Relaxed structures from a DFT study of Se on O's site in WO3 (P21/c)

They can include metastable forms and reference structures, such as a clean host or a free molecule. Learned potentials proposed many of the starting structures, and made any amorphous part.

A periodic cell (O119SeW40, charge +2), relaxed in r2SCAN with forces of up to 0.18 eV/Å left:
160
Lattice="5.0934 -10.3897 7.7434 -10.3788 -5.1948 -7.7494 5.4774 -10.3897 -7.7316" pbc="T T T"
W -3.65 -14.335 -13.979
O -1.052 -16.475 -11.595
Se -4.02 -15.658 -11.576
O -6.278 -11.373 -11.559
W 1.543 -14.18 -9.951
O -2.628 -12.839 -9.98
O 0.015 -18.35 -9.928
O -2.567 -17.994 -9.92
O -5.295 -13.227 -9.888
O 0 -13.178 -9.892
W -3.781 -14.107 -9.491
W -1.083 -21.96 -9.404
O -2.28 -20.591 -9.44
W -1.054 -16.789 -9.381
O 0.433 -15.755 -9.379
O -2.262 -15.401 -9.382
W -6.388 -11.566 -9.404
W -1.052 -11.592 -9.391
O -4.862 -10.58 -9.426
O 0.425 -10.565 -9.361
O -7.543 -10.189 -9.438
O -2.267 -10.232 -9.445
O -4.959 -15.755 -8.984
O 1.503 -19.135 -7.783
O 1.558 -13.9 -7.757
O -3.786 -8.752 -7.793
O -1.141 -22.397 -7.701
O -1.135 -17.212 -7.68
O -3.74 -13.826 -7.663
O -6.429 -12.004 -7.7
O -1.191 -12.03 -7.693
O 4.055 -12.047 -7.675
O -6.412 -6.832 -7.723
O 5.245 -10.151 -6.414
O -7.897 -5.289 -6.228
O -0.051 -20.589 -6.065
W 1.446 -19.558 -6.08
O -0.059 -15.366 -6.104
W 1.418 -14.334 -6.06
O -5.357 -10.182 -6.071
O -0.073 -10.176 -6.101
W -3.856 -9.165 -6.087
W 1.392 -9.12 -6.068
O 2.623 -20.946 -6.047
O -2.668 -15.728 -6.046
O 2.638 -15.688 -6.003
O 5.228 -15.362 -6.049
O -2.67 -10.544 -6.044
O 2.632 -10.499 -5.961
W -3.876 -14.411 -5.859
W 4.11 -11.732 -5.729
O 0.344 -23.23 -5.56
O 0.357 -12.749 -5.562
O 5.638 -12.725 -5.648
O -7.637 -7.913 -5.559
O -4.944 -7.565 -5.562
O 0.341 -7.557 -5.58
W -6.45 -6.55 -5.564
O 2.903 -23.565 -5.458
W -1.165 -22.164 -5.526
O -2.343 -18.32 -5.52
O 2.943 -18.33 -5.54
O 0.359 -17.973 -5.548
W -1.151 -16.972 -5.531
W 4.104 -16.941 -5.521
O -4.94 -12.778 -5.519
W -6.472 -11.764 -5.525
W -1.188 -11.756 -5.514
O -2.349 -7.941 -5.545
O 2.93 -7.927 -5.527
W -1.203 -6.544 -5.527
O -2.333 -13.15 -5.448
O 2.973 -13.063 -5.405
O 4.575 -10.941 -3.976
O 1.394 -19.8 -3.92
O -3.932 -14.687 -3.917
O 1.356 -14.593 -3.918
O 6.639 -14.531 -3.907
O -3.902 -9.4 -3.925
O 1.329 -9.382 -3.913
O -3.953 -4.232 -3.916
O 4.07 -21.744 -3.806
O -1.194 -16.509 -3.836
O 4.074 -16.541 -3.811
O -6.512 -11.328 -3.824
O -1.178 -11.296 -3.822
O -1.213 -6.145 -3.82
O -2.763 -12.788 -2.331
O 2.537 -12.782 -2.283
W 1.348 -19.387 -2.213
W 6.614 -19.354 -2.191
O -0.174 -18.362 -2.197
O -2.781 -17.983 -2.221
O 2.508 -17.996 -2.191
O 7.792 -17.989 -2.202
W 1.352 -14.154 -2.221
W 6.621 -14.161 -2.191
W -3.918 -14.142 -2.185
O -5.451 -13.163 -2.216
O -0.174 -13.153 -2.17
W -3.935 -8.979 -2.223
W 1.342 -8.985 -2.204
O -2.774 -7.598 -2.203
O 2.502 -7.597 -2.201
W 1.33 -3.77 -2.21
O -0.197 -2.77 -2.154
O -2.785 -2.393 -2.239
O 5.1 -18.352 -2.146
O 5.11 -13.084 -2.144
O -0.182 -7.977 -2.136
O 8.115 -20.59 -1.674
W -1.249 -16.779 -1.675
W 4.001 -16.766 -1.654
O 0.234 -15.735 -1.659
O 5.5 -15.725 -1.672
O -2.46 -15.399 -1.701
O 2.819 -15.386 -1.692
W -1.259 -11.573 -1.654
O -5.06 -10.555 -1.677
O -2.463 -10.211 -1.696
O 2.819 -10.244 -1.746
W -1.262 -6.382 -1.651
O 0.243 -5.368 -1.67
O -2.448 -4.997 -1.708
O -5.07 -15.741 -1.601
O 0.23 -10.561 -1.621
W 3.992 -11.617 -1.493
O -3.884 -13.759 -0.176
O 1.323 -3.553 -0.057
O 6.621 -19.13 -0.033
O 1.364 -13.881 -0.042
O 6.602 -13.933 -0.029
O -1.395 -12.037 0.038
O 1.344 -8.772 -0.031
O 3.933 -17.176 0.05
O -1.353 -6.777 0.057
O 3.746 -12.116 0.159
O -0.246 -15.372 1.606
W 1.252 -3.958 1.65
O 2.431 -15.713 1.695
O 7.727 -15.72 1.721
O 5.027 -15.374 1.67
W 6.523 -14.354 1.676
W 1.232 -14.336 1.652
O -0.269 -10.203 1.665
O 5.025 -10.199 1.671
W 1.215 -9.164 1.676
O 2.431 -5.335 1.702
O 2.428 -10.543 1.779
O 0.135 -12.774 2.165
O 5.408 -12.769 2.178
W -1.401 -11.784 2.225
O 2.745 -7.946 2.217
O 0.151 -7.578 2.164
W 3.868 -11.786 2.277
O 2.724 -13.162 2.356
O 6.453 -14.585 3.829
O 1.153 -9.401 3.841
O 3.924 -11.304 3.979
W 3.822 -11.559 6.054

A periodic cell (O119SeW40, charge +4), relaxed in r2SCAN:
160
Lattice="5.0934 -10.3897 7.7434 -10.3788 -5.1948 -7.7494 5.4774 -10.3897 -7.7316" pbc="T T T"
W -3.538 -14.311 -13.901
O -5.084 -15.313 -13.605
O -4.711 -12.924 -12.815
O -1.019 -16.608 -11.564
Se -5.309 -14.103 -11.556
O -6.446 -11.272 -11.589
W 1.528 -14.185 -9.962
O -5.253 -13.144 -10.018
O -2.602 -12.841 -10.008
O 0.049 -18.471 -9.882
O -2.587 -17.996 -9.924
O -0.006 -13.201 -9.948
O -2.244 -15.436 -9.486
W -3.556 -14.248 -9.455
O -4.867 -10.573 -9.454
O -2.258 -10.237 -9.456
W -1.077 -21.967 -9.376
O -2.246 -20.592 -9.365
W -0.923 -17.005 -9.447
O 0.423 -15.802 -9.444
O -4.885 -15.735 -9.398
W -1.051 -11.586 -9.415
W -6.411 -11.515 -9.404
O -7.563 -10.152 -9.389
O 1.523 -19.191 -7.786
O 1.462 -13.961 -7.796
O -3.779 -8.779 -7.806
O -1.067 -22.422 -7.662
O -1.115 -17.227 -7.714
O -3.771 -13.831 -7.718
O -6.399 -12.007 -7.721
O -1.139 -12.034 -7.716
O 4.196 -11.952 -7.669
O -6.416 -6.81 -7.71
O 2.663 -20.976 -6.086
O -0.004 -20.689 -6.053
W 1.493 -19.607 -6.082
O -2.702 -15.77 -6.073
O 2.582 -15.767 -6.064
O -0.095 -15.396 -6.066
W 1.382 -14.35 -6.093
O -2.664 -10.588 -6.075
O 2.662 -10.549 -6.061
O -5.358 -10.182 -6.061
O -0.046 -10.198 -6.07
W -3.825 -9.188 -6.105
W 1.463 -9.181 -6.095
O -7.957 -5.344 -6.072
O -5.382 -4.997 -6.062
O 5.195 -15.375 -6.047
W -3.858 -14.422 -5.851
W -1.399 -21.959 -5.584
O -2.351 -18.376 -5.587
O 2.955 -18.371 -5.552
O 0.347 -18.026 -5.575
W -1.148 -17.02 -5.553
O 2.974 -13.192 -5.58
O 0.371 -12.785 -5.565
O 5.659 -12.772 -5.55
O -7.609 -7.973 -5.593
O -2.31 -8.001 -5.559
O 2.977 -7.949 -5.59
O -4.905 -7.597 -5.566
O 0.382 -7.581 -5.556
O 2.928 -23.554 -5.533
W 4.032 -16.906 -5.539
O -2.312 -13.176 -5.539
O -4.926 -12.763 -5.529
W -1.17 -11.766 -5.542
W 4.116 -11.812 -5.538
W -6.444 -11.744 -5.531
W -6.422 -6.619 -5.546
W -1.15 -6.61 -5.526
O 1.41 -19.811 -3.937
O -1.242 -16.581 -3.855
O -3.88 -14.661 -3.942
O 1.43 -14.631 -3.927
O 6.69 -14.605 -3.904
O -3.843 -9.464 -3.928
O 1.412 -9.405 -3.93
O -3.88 -4.23 -3.929
O 4.091 -21.747 -3.829
O 4.034 -16.537 -3.831
O -6.532 -11.352 -3.826
O -1.198 -11.369 -3.835
O 4.053 -11.407 -3.812
O -1.223 -6.175 -3.83
W 1.34 -19.383 -2.234
W 6.655 -19.382 -2.209
O -0.189 -18.386 -2.206
O 5.101 -18.391 -2.197
O -2.813 -17.975 -2.196
O 2.505 -17.999 -2.19
O 7.794 -17.983 -2.172
W 1.413 -14.283 -2.213
W -3.947 -14.178 -2.194
W 6.616 -14.187 -2.204
O -5.464 -13.199 -2.217
O -0.171 -13.236 -2.197
O 5.1 -13.18 -2.168
O -2.788 -12.811 -2.221
O 2.495 -12.818 -2.174
W -3.768 -9.131 -2.212
W 1.341 -8.976 -2.231
O -0.184 -7.997 -2.196
O -2.773 -7.628 -2.211
O 2.519 -7.598 -2.203
W 1.298 -3.772 -2.222
O -0.223 -2.778 -2.207
O -2.794 -2.4 -2.174
O 5.542 -20.978 -1.675
O 8.134 -20.582 -1.67
W -1.281 -16.8 -1.675
W 4.059 -16.843 -1.653
O -5.031 -15.777 -1.713
O 0.244 -15.799 -1.717
O 5.537 -15.788 -1.681
O -2.442 -15.39 -1.688
O 2.86 -15.423 -1.685
W -1.142 -11.713 -1.676
O -5.026 -10.616 -1.701
O 0.269 -10.602 -1.674
O -2.39 -10.259 -1.712
O 2.829 -10.214 -1.694
W -1.274 -6.388 -1.668
O 0.24 -5.38 -1.701
O -2.46 -5.02 -1.686
W 3.977 -11.617 -1.647
O 6.59 -19.149 -0.054
O -4.019 -13.867 -0.106
O 1.284 -8.719 -0.056
O 1.262 -3.555 -0.058
O 1.309 -13.985 -0.046
O 6.524 -13.902 -0.038
O -1.289 -12.074 0.033
O -1.328 -6.814 0.035
O 3.988 -17.231 0.05
O 3.925 -12.005 0.063
W 1.237 -3.987 1.642
O 2.415 -15.801 1.665
O 7.633 -15.716 1.673
O 4.989 -15.352 1.692
W 1.252 -14.43 1.651
W 6.355 -14.17 1.683
O 2.374 -10.549 1.683
O -0.25 -10.187 1.683
O 5.007 -10.148 1.685
W 1.195 -9.025 1.66
O 2.412 -5.371 1.666
O 2.751 -13.19 2.22
O 0.17 -12.802 2.19
O 5.405 -12.682 2.164
W -1.282 -11.742 2.203
W 3.729 -11.691 2.202
O 2.771 -7.972 2.159
O 0.145 -7.556 2.165
O 6.464 -14.572 3.812
O 1.218 -9.396 3.817
O 3.81 -11.307 3.91
W 3.823 -11.583 6.086

A periodic cell (O119SeW40, charge +1, atomic moments summing to 0.7 μB), relaxed in r2SCAN with forces of up to 0.28 eV/Å left:
160
Lattice="5.0934 -10.3897 7.7434 -10.3788 -5.1948 -7.7494 5.4774 -10.3897 -7.7316" pbc="T T T"
W -3.651 -14.388 -13.952
O -1.054 -16.494 -11.594
O -6.293 -11.391 -11.558
Se -3.678 -15.474 -11.531
W 1.549 -14.206 -9.956
O 0.028 -18.383 -9.94
O -2.558 -17.981 -9.896
O -5.266 -13.211 -9.883
O 0.01 -13.199 -9.904
O -2.596 -12.808 -9.939
W -3.754 -14.075 -9.491
W -1.065 -21.969 -9.406
O -2.239 -20.584 -9.42
O 0.472 -15.801 -9.41
W -6.39 -11.558 -9.405
W -1.023 -11.587 -9.397
O -4.844 -10.596 -9.43
O -7.525 -10.176 -9.419
O -2.231 -10.227 -9.44
W -1.048 -16.798 -9.34
O -2.187 -15.394 -9.213
O -4.929 -15.747 -9.098
O 1.498 -19.158 -7.778
O 1.525 -13.957 -7.782
O -3.784 -8.772 -7.792
O -1.113 -22.41 -7.702
O -1.07 -17.282 -7.65
O -6.423 -12 -7.7
O -1.14 -12.03 -7.696
O 4.087 -12.041 -7.699
O -6.381 -6.87 -7.716
O -3.736 -13.845 -7.642
O -7.92 -5.349 -6.281
O 5.217 -10.196 -6.219
O 2.621 -20.977 -6.052
W 1.455 -19.582 -6.074
O -0.089 -15.392 -6.086
W 1.426 -14.388 -6.081
O -2.67 -10.583 -6.063
O -5.353 -10.193 -6.063
O -0.074 -10.184 -6.085
W -3.834 -9.199 -6.087
W 1.417 -9.155 -6.084
O -0.057 -20.602 -6.049
O -2.686 -15.772 -6.031
O 2.605 -15.766 -6.04
O 5.209 -15.374 -6.033
O 2.605 -10.555 -6.041
W -3.865 -14.424 -5.855
O 2.964 -18.373 -5.556
O 0.362 -12.783 -5.57
O 5.615 -12.764 -5.591
O -2.328 -7.977 -5.56
O 2.958 -7.973 -5.551
O -7.64 -7.926 -5.57
O 0.357 -7.58 -5.567
W -6.432 -6.58 -5.567
O 2.931 -23.589 -5.539
O 0.361 -23.234 -5.541
W -1.145 -22.192 -5.526
O -2.327 -18.36 -5.523
O 0.377 -17.996 -5.508
W -1.139 -17.001 -5.516
W 4.12 -16.973 -5.525
O -2.321 -13.171 -5.466
O 2.943 -13.17 -5.496
O -4.952 -12.792 -5.506
W -6.476 -11.767 -5.529
W -1.161 -11.785 -5.523
W 4.067 -11.773 -5.543
O -4.932 -7.589 -5.547
W -1.179 -6.576 -5.534
O 1.421 -19.824 -3.915
O -3.905 -14.689 -3.909
O 1.364 -14.63 -3.928
O 6.681 -14.549 -3.895
O -3.872 -9.417 -3.931
O 1.383 -9.406 -3.917
O -3.927 -4.244 -3.927
O 4.073 -21.784 -3.816
O 4.067 -16.563 -3.817
O -1.214 -16.532 -3.823
O -6.525 -11.335 -3.827
O -1.177 -11.328 -3.827
O 4.12 -11.299 -3.835
O -1.212 -6.172 -3.826
O -2.767 -12.813 -2.289
W 1.357 -19.398 -2.212
W 6.64 -19.36 -2.204
O -0.17 -18.387 -2.208
O 5.11 -18.374 -2.168
O -2.788 -17.989 -2.204
O 2.515 -18.006 -2.18
O 7.796 -17.976 -2.198
W -3.935 -14.172 -2.164
W 1.347 -14.19 -2.227
W 6.641 -14.171 -2.181
O -5.459 -13.184 -2.239
O -0.181 -13.19 -2.179
O 2.512 -12.813 -2.237
W -3.929 -8.992 -2.226
W 1.356 -9.002 -2.208
O -0.17 -7.992 -2.163
O -2.765 -7.608 -2.189
O 2.513 -7.6 -2.187
W 1.321 -3.776 -2.211
O -0.198 -2.787 -2.191
O -2.789 -2.406 -2.235
O 5.133 -13.13 -2.142
O 8.132 -20.58 -1.683
W -1.247 -16.799 -1.668
W 4.022 -16.781 -1.659
O 0.251 -15.78 -1.665
O 5.533 -15.754 -1.687
O -2.442 -15.411 -1.669
O 2.845 -15.404 -1.695
W -1.253 -11.594 -1.668
O -5.028 -10.586 -1.694
O 0.246 -10.583 -1.657
O -2.44 -10.222 -1.695
O 2.819 -10.226 -1.692
W -1.248 -6.402 -1.661
O 0.266 -5.391 -1.683
O -2.417 -5.004 -1.712
O 5.561 -20.972 -1.647
O -5.048 -15.769 -1.638
W 4.006 -11.605 -1.581
O -3.961 -13.802 -0.157
O 1.349 -13.938 -0.05
O 1.291 -3.56 -0.055
O 6.605 -19.133 -0.046
O 3.966 -17.194 0.047
O 6.613 -13.96 -0.023
O -1.356 -12.042 0.032
O 1.318 -8.775 -0.039
O -1.323 -6.799 0.048
O 3.824 -12.097 0.096
O -0.263 -15.388 1.627
W 1.245 -14.377 1.647
O 2.422 -15.764 1.692
O 7.72 -15.764 1.711
O 5.025 -15.385 1.686
W 6.544 -14.388 1.682
O 2.42 -10.571 1.722
O -0.27 -10.21 1.676
O 5.021 -10.201 1.675
W 1.233 -9.19 1.665
O 2.42 -5.338 1.704
W 1.233 -3.957 1.655
O 0.155 -12.8 2.156
O 5.432 -12.785 2.175
W -1.379 -11.807 2.206
W 3.895 -11.813 2.233
O 2.748 -7.959 2.195
O 0.161 -7.592 2.175
O 2.741 -13.193 2.282
O 6.479 -14.604 3.83
O 1.191 -9.409 3.827
O 3.903 -11.336 3.928
W 3.812 -11.582 6.082

A periodic cell (O119SeW40, charge +3, atomic moments summing to 0.8 μB), relaxed in r2SCAN with forces of up to 0.12 eV/Å left:
160
Lattice="5.0934 -10.3897 7.7434 -10.3788 -5.1948 -7.7494 5.4774 -10.3897 -7.7316" pbc="T T T"
O -1.02 -16.523 -11.574
O -6.281 -11.362 -11.553
Se -4.086 -15.912 -11.462
O -2.616 -12.818 -9.985
O 0.017 -18.36 -9.902
O -2.58 -18.017 -9.916
W 1.551 -14.182 -9.944
O -5.277 -13.242 -9.922
O 0.012 -13.174 -9.894
O -2.295 -15.419 -9.5
W -3.75 -14.096 -9.494
W -1.068 -21.976 -9.394
O -2.265 -20.608 -9.43
W -1.041 -16.821 -9.4
O 0.408 -15.744 -9.366
W -6.37 -11.579 -9.403
W -1.037 -11.585 -9.384
O -4.843 -10.593 -9.426
O -7.529 -10.205 -9.431
O -2.25 -10.226 -9.448
O 0.448 -10.57 -9.344
O -4.912 -15.803 -9.1
O 1.519 -19.142 -7.783
O 1.563 -13.908 -7.756
O -3.768 -8.762 -7.787
O -1.124 -22.414 -7.692
O -1.173 -17.19 -7.691
O -3.736 -13.832 -7.694
O -6.414 -12.018 -7.699
O -1.178 -12.038 -7.692
O 4.073 -12.008 -7.672
O -6.462 -6.795 -7.704
O 5.28 -10.12 -6.264
W 1.457 -24.638 -6.238
O -0.045 -20.591 -6.066
W 1.454 -19.561 -6.08
O -0.075 -15.374 -6.12
W 1.407 -14.359 -6.067
O -5.346 -10.192 -6.073
O -0.046 -10.195 -6.102
W -3.845 -9.176 -6.084
W 1.392 -9.11 -6.054
O -7.94 -5.257 -6.056
O 2.639 -20.938 -6.039
O -2.679 -15.734 -6.048
O 2.627 -15.713 -5.999
O 5.222 -15.37 -6.045
O -2.653 -10.548 -6.037
W -3.879 -14.41 -5.867
O 2.651 -10.51 -5.921
W 4.087 -11.76 -5.764
O 0.357 -17.971 -5.568
O 0.365 -12.767 -5.557
O 5.634 -12.731 -5.645
O -4.949 -7.574 -5.581
O 0.351 -7.567 -5.578
W -6.453 -6.562 -5.552
O 2.92 -23.535 -5.46
O 0.378 -23.202 -5.53
W -1.18 -22.144 -5.516
O -2.343 -18.334 -5.515
O 2.945 -18.335 -5.526
W -1.157 -16.981 -5.53
W 4.102 -16.945 -5.508
O -2.33 -13.157 -5.462
O -4.93 -12.784 -5.53
W -6.465 -11.761 -5.524
W -1.176 -11.769 -5.514
O -2.343 -7.953 -5.519
O -7.643 -7.92 -5.545
O 2.959 -7.944 -5.513
W -1.211 -6.548 -5.515
O 2.976 -13.102 -5.438
O 1.384 -19.791 -3.915
O -3.941 -14.708 -3.941
O 1.352 -14.616 -3.918
O 6.64 -14.557 -3.902
O 4.527 -11.049 -3.898
O -3.909 -9.405 -3.92
O 1.338 -9.392 -3.9
O -3.945 -4.232 -3.907
O 4.105 -21.732 -3.804
O -1.192 -16.519 -3.835
O 4.088 -16.55 -3.799
O -6.495 -11.341 -3.822
O -1.163 -11.311 -3.821
O -1.198 -6.157 -3.809
O -2.757 -12.8 -2.342
O 2.53 -12.794 -2.278
W 1.352 -19.394 -2.208
W 6.617 -19.354 -2.189
O -0.175 -18.366 -2.162
O -2.777 -17.992 -2.214
O 2.511 -17.998 -2.187
O 7.801 -17.995 -2.199
W -3.903 -14.158 -2.218
W 1.345 -14.188 -2.219
W 6.622 -14.201 -2.183
O -5.438 -13.18 -2.214
O -0.168 -13.169 -2.166
W -3.916 -8.999 -2.215
W 1.351 -8.988 -2.193
O -2.768 -7.611 -2.203
O 2.517 -7.61 -2.197
W 1.338 -3.784 -2.198
O -2.771 -2.398 -2.232
O 5.1 -18.366 -2.132
O 5.101 -13.142 -2.125
O -0.173 -7.983 -2.123
O -0.187 -2.779 -2.138
O 8.136 -20.592 -1.69
W -1.253 -16.793 -1.668
O 5.514 -15.761 -1.651
O -2.456 -15.397 -1.728
O 2.83 -15.389 -1.686
W -1.241 -11.585 -1.654
O -5.049 -10.566 -1.671
O -2.454 -10.223 -1.703
O 2.83 -10.249 -1.721
O 0.246 -5.375 -1.653
O -2.455 -5.014 -1.703
W 3.998 -16.78 -1.637
O 0.236 -15.751 -1.649
O -5.049 -15.749 -1.616
O 0.243 -10.57 -1.609
W -1.256 -6.392 -1.64
W 3.968 -11.651 -1.53
O -3.867 -13.771 -0.179
O 6.652 -19.148 -0.021
O 6.608 -13.952 -0.02
O 1.367 -13.913 -0.032
O -1.387 -12.048 0.034
O 1.362 -8.771 -0.026
O 1.331 -3.563 -0.046
O 3.925 -17.19 0.067
O 3.779 -12.099 0.142
O -1.354 -6.788 0.065
O -0.256 -15.375 1.621
O 5.021 -10.192 1.648
O 2.427 -15.732 1.726
O 7.73 -15.735 1.736
O 5.029 -15.382 1.683
W 1.224 -14.351 1.663
W 6.517 -14.355 1.685
O -0.255 -10.204 1.653
W 1.229 -9.149 1.68
O 2.435 -5.343 1.711
W 1.25 -3.969 1.66
O 2.429 -10.55 1.783
O 0.151 -12.781 2.17
O 5.417 -12.764 2.17
W -1.366 -11.757 2.227
O 2.758 -7.954 2.222
O 0.157 -7.585 2.166
O 2.738 -13.169 2.339
W 3.867 -11.788 2.262
O 6.454 -14.592 3.839
O 1.155 -9.408 3.845
O 3.937 -11.314 3.973
W 3.837 -11.555 6.022

A periodic cell (O119SeW40, charge +6), relaxed in r2SCAN with forces of up to 0.15 eV/Å left:
160
Lattice="5.0934 -10.3897 7.7434 -10.3788 -5.1948 -7.7494 5.4774 -10.3897 -7.7316" pbc="T T T"
W -3.643 -14.31 -13.907
O -1.057 -16.581 -11.574
O -6.347 -11.395 -11.577
W 1.504 -14.152 -9.964
O -0.062 -13.204 -9.959
O -0.022 -18.388 -9.917
O -2.615 -18 -9.935
O -5.277 -13.229 -9.938
O -2.655 -12.814 -9.932
O -4.83 -15.777 -9.683
O 0.408 -15.774 -9.47
O -2.312 -15.381 -9.509
O -4.821 -10.587 -9.477
O -2.225 -10.202 -9.459
W -0.886 -22.117 -9.442
O -2.144 -20.627 -9.449
W -1.082 -16.793 -9.439
W -3.764 -14.119 -9.389
W -1.041 -11.616 -9.41
W -6.352 -11.544 -9.417
O -7.511 -10.166 -9.427
O 1.492 -19.159 -7.814
O 1.416 -13.968 -7.802
O -3.788 -8.78 -7.807
O -0.995 -22.443 -7.725
O -1.163 -17.14 -7.721
O -3.819 -13.826 -7.659
O -6.369 -11.991 -7.717
O -1.127 -11.997 -7.701
O 4.225 -11.972 -7.736
O -6.406 -6.776 -7.729
O 2.597 -20.977 -6.09
W 1.485 -19.553 -6.107
O -2.737 -15.776 -6.077
O 2.555 -15.758 -6.056
W 1.377 -14.386 -6.097
O -2.672 -10.566 -6.061
O 2.63 -10.491 -6.133
W -3.83 -9.174 -6.099
W 1.415 -9.115 -6.105
O -5.413 -4.977 -6.061
O -0.073 -20.562 -6.039
O -0.145 -15.355 -6.032
O 5.177 -15.347 -6.012
O -5.37 -10.168 -6.046
O -0.057 -10.149 -6.007
O -8.014 -5.323 -6.024
W 4.123 -11.844 -5.903
O 5.234 -10.105 -5.852
W -3.853 -14.424 -5.761
O 2.968 -13.163 -5.658
O -2.336 -18.379 -5.611
O 2.95 -18.356 -5.605
O 0.351 -17.972 -5.579
W -1.162 -17.005 -5.554
O 0.36 -12.75 -5.559
W -6.433 -11.748 -5.551
O -7.64 -7.96 -5.616
O -2.327 -7.96 -5.589
O 2.984 -7.947 -5.648
O -4.944 -7.574 -5.585
O 2.912 -23.582 -5.52
O 0.395 -23.185 -5.463
W -1.115 -22.122 -5.547
W 4.106 -16.931 -5.534
O -2.319 -13.171 -5.526
O -4.927 -12.764 -5.496
O 5.62 -12.744 -5.518
W -1.164 -11.764 -5.522
O 0.367 -7.577 -5.519
W -6.454 -6.591 -5.547
W -1.18 -6.56 -5.534
O 1.439 -19.778 -3.932
O -3.829 -14.687 -3.904
O 6.765 -14.653 -3.921
O 1.439 -14.516 -3.916
O 3.816 -11.271 -3.907
O 1.682 -9.47 -3.882
O -3.875 -9.363 -3.93
O -3.882 -4.171 -3.938
O 4.034 -21.758 -3.832
O -1.271 -16.587 -3.847
O 4.018 -16.554 -3.824
O -6.535 -11.37 -3.842
O -1.21 -11.338 -3.818
O -1.264 -6.151 -3.83
Se 3.395 -9.595 -3.584
O -5.436 -13.245 -2.255
W 1.436 -19.423 -2.221
O -0.179 -18.409 -2.172
O 5.076 -18.382 -2.22
O 2.493 -17.963 -2.178
O 7.771 -17.974 -2.15
O -2.813 -17.95 -2.159
W 6.849 -14.363 -2.196
W 1.299 -14.167 -2.205
O 5.128 -13.261 -2.19
O -0.196 -13.155 -2.21
O -2.793 -12.732 -2.22
W -3.939 -8.944 -2.231
O -0.253 -7.997 -2.214
O 2.458 -7.563 -2.157
O -2.819 -7.531 -2.19
W 1.32 -3.788 -2.221
O -0.219 -2.806 -2.219
O -2.843 -2.364 -2.171
W 6.59 -19.305 -2.097
W -3.757 -14.222 -2.134
O 2.5 -12.726 -2.086
O 3.022 -10.056 -1.924
O -5.026 -15.794 -1.768
O 0.245 -15.77 -1.766
W 1.219 -8.848 -1.756
O 5.544 -20.992 -1.695
O 8.158 -20.569 -1.686
W -1.188 -16.922 -1.711
W 3.988 -16.722 -1.662
O 5.55 -15.796 -1.721
O -2.398 -15.352 -1.721
O 2.851 -15.335 -1.667
W 4.165 -11.854 -1.718
W -1.232 -11.52 -1.686
O -4.956 -10.614 -1.731
O 0.35 -10.584 -1.698
O -2.366 -10.128 -1.715
W -1.32 -6.311 -1.676
O 0.252 -5.39 -1.736
O -2.45 -4.928 -1.669
O 6.517 -19.116 -0.097
O 1.245 -13.97 -0.06
O 6.583 -13.998 -0.072
O -4.047 -13.935 -0.143
O 1.24 -3.565 -0.055
O 3.982 -17.176 0.034
O -1.319 -11.969 0.011
O 4.066 -11.917 0.026
O 1.268 -8.705 0.01
O -1.321 -6.757 0.021
O 7.712 -15.788 1.643
W 1.204 -14.395 1.643
W 6.555 -14.409 1.635
O 2.4 -5.38 1.626
W 1.26 -3.999 1.646
O 2.388 -15.762 1.675
O 5.007 -15.37 1.701
O 2.385 -10.562 1.669
O -0.279 -10.162 1.734
O 4.985 -10.128 1.744
W 1.249 -9.207 1.974
O 2.767 -13.159 2.107
O 2.757 -7.959 2.146
O 0.136 -12.777 2.169
O 5.444 -12.764 2.157
W -1.375 -11.777 2.202
W 3.93 -11.813 2.151
O 0.142 -7.569 2.189
O 6.518 -14.571 3.815
O 1.238 -9.43 3.845
O 3.829 -11.367 3.894
W 3.84 -11.531 5.88
